Computed values

- Ga2 Mg2 S3 Te2 [P-3m1, no. 164]: HSE calculated band gap 2.05 eV
- Y8Te3Se3S [R-3m]: HSE calculated band gap 0.00 eV
- C12H14CuN4O4 [P21, no. 4]: HSE calculated band gap 3.92 eV
- La1 Se3 [Cmcm, no. 63]: HSE calculated band gap 0.00 eV
- O19 Sc2 Zr8 [P-4m2, no. 115]: HSE calculated band gap 4.13 eV
- K4PuO5 [P-1]: HSE calculated band gap 2.34 eV
- Si [P2221, no. 17]: HSE calculated band gap 1.44 eV [experimental value: Si (diamond cubic, Fd-3m): band gap 1.1 eV]
- Y2Zn2Ga [C2/m]: r²SCAN calculated band gap 0.00 eV
- Ag1 Br8 Pu2 Rb1 [P2/m, no. 10]: r2SCAN+rVV10 calculated band gap 1.06 eV
- Ba4 Sb4 Si1 [P42/nmc, no. 137]: HSE calculated band gap 0.50 eV
- Mg3 Pt1 Si2 Y3 [P-62m, no. 189]: r²SCAN calculated band gap 0.00 eV
- Cm(OH)2Cl [P21/m, no. 11]: HSE calculated band gap 6.40 eV
- KSrPS4 [Pnma]: r2SCAN+rVV10 calculated band gap 2.99 eV [experimental value: band gap 3.92 eV (orthorhombic, TlEuPS4 type, powder, 300 K, UV-vis diffuse reflectance)]
- Fe2 Ir1 O9 Sr3 [P-3m1, no. 164]: HSE calculated band gap 1.64 eV
- Al1 Co1 Mg1 Rh1 [F-43m, no. 216]: r²SCAN calculated band gap 0.00 eV
- As2 La4 S1 Te1 [Imma, no. 74]: r2SCAN+rVV10 calculated band gap 0.00 eV
- Y3MgPd2CuAl2 [Amm2]: r²SCAN calculated band gap 0.00 eV
- NaMo3Se3 [P63/m]: HSE calculated band gap 0.00 eV
- Mg1 Na2 Te6 Zr2 [C2/m, no. 12]: r2SCAN+rVV10 calculated band gap 0.54 eV
- Br1 F2 U1 [Cmcm, no. 63]: r2SCAN+U calculated band gap 2.19 eV
- Cu6 Ta1 Te8 V1 [P-4m2, no. 115]: HSE calculated band gap 1.39 eV
- Tl2Ba3SrCu2HgO10 [I4mm]: HSE calculated band gap 0.64 eV
- Bi1 Sn3 [Immm, no. 71]: r2SCAN+rVV10 calculated band gap 0.00 eV
- Ba1 Lu2 O4 [Pnma, no. 62]: GW (G0W0 from r2SCAN) calculated band gap 5.42 eV
- Ag4 F2 S1 [P21/m, no. 11]: r²SCAN calculated band gap 0.00 eV
- Nd2(C2O4)(HPO3)2·4H2O [P-1, no. 2]: HSE (remark: 4f levels left out) calculated band gap 5.62 eV
- RbH5P2O8 [C2/c]: HSE calculated band gap 7.62 eV
- Br6 Li1 Na1 Tc1 [P-31c, no. 163]: HSE calculated band gap 2.64 eV
- Ca6 Ga1 N5 [P63/mcm, no. 193]: HSE calculated band gap 1.63 eV
- C4H10N4O2 [P21/c, no. 14]: HSE calculated band gap 5.76 eV
- Rb2AgVS4 [Fddd]: HSE calculated band gap 2.36 eV
- Ba3 Ca2 Sr7 [Cmmm, no. 65]: r²SCAN calculated band gap 0.00 eV